First-principles data

Q: What does GGA-PBEsol give for NaBiS2 [R-3m]?
A: The computed minimum direct band gap is 1.544 eV.
In the lab, NaBiS2 (alloy, Fm-3m) shows a band gap of 1.4 eV (nanostructure, optical absorption).

Task: estimate the GGA-PBE result for M'-LuTaO4.
Answer: computed minimum direct band gap 4.346 eV

Q: What does LDA give for the (11-20) surface of R8 Si [R-3] (16.5 Å film, hydrogen-capped)?
A: The computed minimum direct band gap is 0.349 eV.
When bulk Si (Fd-3m) is measured, the smallest direct gap is 3.4 eV (300 K).

Task: estimate the GGA-PBEsol result for a (010) slab of TiGeO4 [Cmmm] (9.6 Å thick).
Answer: computed minimum direct band gap 0.773 eV